Formula & Symmetry & Case & Functional & Remark & Result & measured \\
\hline
CrTi$_{3}$ZrN$_{5}$ & I4mm & ε$_{biax}$ = -0.8% in the (001) plane & PBEsol & - & N(E) within ~0.2 eV of E$_{F}$ 0.361 states/eV per atom; DOS spin polarization near E$_{F}$ -13.00 %; highest spin magnetic moment among all atomic sites 1.956 μB; energy relative to the unstrained structure 2.569 meV per atom; mean in-plane stress (negative in compression) -5.419 GPa & - \\
TaVC$_{2}$ & R-3m & - & LDA & - & density 10.95 g/cm3; average nearest-neighbor distance 2.115 Å; unit-cell edge length a 3.030 Å; lattice parameter c 14.65 Å; average nearest-neighbor distance at the 6-coordinate V site 2.097 Å & - \\
pyrite-type ZnSe$_{2}$ & - & -2% strain applied along the [110] axis & PBEsol & - & density 6.146 g/cm3; average nearest-neighbor distance 2.450 Å; shortest Zn–neighbor distance in the first coordination shell 2.591 Å; maximum distance from Zn to its first-shell neighbors 2.648 Å; average lateral strain 0.612 % & - \\
Sb₂SSeTe & R3m & +1.5% biaxial strain in the (0001) plane & PBE+D3(BJ) & without LO-TO splitting & top zone-centre optical mode 221 cm⁻¹ & - \\
Ba2CaWSe6 & I4/m & - & PET-MAD-S 1.6 (machine-learned potential) & without LO-TO splitting & top zone-centre optical mode 256 cm⁻¹ & - \\
TaIrO4 & Pmmm & - & r²SCAN & - & volume per atom 11.4 Å³ per atom & - \\
alpha-B & R-3m & +2.4% shear strain between [1-100] and [0001] & CHGNet 0.3.0 (machine-learned potential) & - & energy relative to the unstrained structure 1.334 meV per atom; shear stress component 2.224 GPa & - \\
GaAlPSb & Pmm2 & ε$_{biax}$ = -1% in the (010) plane & PBE0 & doubtful: the step to a band edge, which was taken from another method's bands, may not hold here & theoretical min. direct gap 1.765 eV & - \\
HSnPO$_{3}$ & - & atomically thin sheet, ε$_{yy}$ = +2.25%, other strain components zero, y in-plane and ⊥ shortest lattice vector & HSE06@PBE & - & theoretical band gap 5.28 eV & - \\
Ba2ZrTiO6 & P4mm & -2% uniaxial strain along [100] & LDA & - & theoretical band gap 2.44 eV & unstrained Ba2ZrTiO6 (alloy, Pm-3m): band gap 3.3 eV (diffuse reflectance) \\
Sn$_{3}$GeSe$_{4}$ & Pm & - & HSE06@PBE & - & theoretical min. direct gap 1.408 eV & - \\
Mo & P6/mmm & - & PBEsol & without LO-TO splitting & top zone-centre optical mode 202 cm⁻¹ & - \\
BiSbSe$_{2}$Te & R3m & +1.5% equibiaxial strain in (0001), other strain components zero & LDA & - & energy relative to the unstrained structure 4.585 meV per atom; mean in-plane stress (negative in compression) 1.685 GPa & - \\
Li2Ca2Mg2O5 & P-3m1 & - & revTPSS & - & theoretical band gap 4.11 eV & - \\
Li$_{2}$NiZrO$_{4}$ & C2/m & uniaxial [010] strain of -2.4%, laterally clamped & PW91 & - & effective mass of electrons 2.24 mₑ & - \\
In$_{2}$ScAl$_{2}$N$_{5}$ & R3m & - & PET-OMat-S (machine-learned potential) & - & formation enthalpy -0.79 eV/atom & - \\
PbSi$_{11}$ & P3m1 & - & MACE-MPA-0 (machine-learned potential) & - & K$_{0}$ 78 GPa & - \\
tetragonal LaOCl & P4/nmm & - & r²SCAN & - & static dielectric constant κ 15.2 & LaOCl (P4/nmm): static permittivity 10.8 (nanostructure, along c) \\
WRu & P4/mmm & - & PBEsol & - & N(E) within ~0.2 eV of E$_{F}$ 0.972 states/eV per atom; mean Fermi velocity ⟨v$_{F}$⟩ 6.074 10⁵ m/s & - \\
Al$_{4}$Se$_{3}$S & P3m1 & - & r²SCAN+rVV10 & - & volume per atom 24.2 Å³ per atom & - \\
WSe2 & - & sheet & PBEsol & - & average nearest-neighbor distance 2.524 Å; vertical distance between the top and bottom atoms 3.348 Å; unit-cell edge length a 3.271 Å; average nearest-neighbor distance at the 3-coordinate Se site 2.524 Å & - \\
Al$_{2}$NP & P-4m2 & ε$_{biax}$ = +0.8% in the (110) plane & PET-OMAD-S (machine-learned potential) & without LO-TO splitting & top zone-centre optical mode 530 cm⁻¹ & - \\
SrCaO$_{2}$ & Pnma & - & LDA & - & orientationally averaged effective hole mass (harmonic average) 1.219 mₑ; relative energy E$_{rel}$ (reference: P-6m2 structure) -17.09 meV per atom & - \\
InAuS$_{3}$ & Cc & - & PBEsol & - & shortest S–neighbor distance in the first coordination shell 2.345 Å; maximum distance from S to its first-shell neighbors 2.634 Å & - \\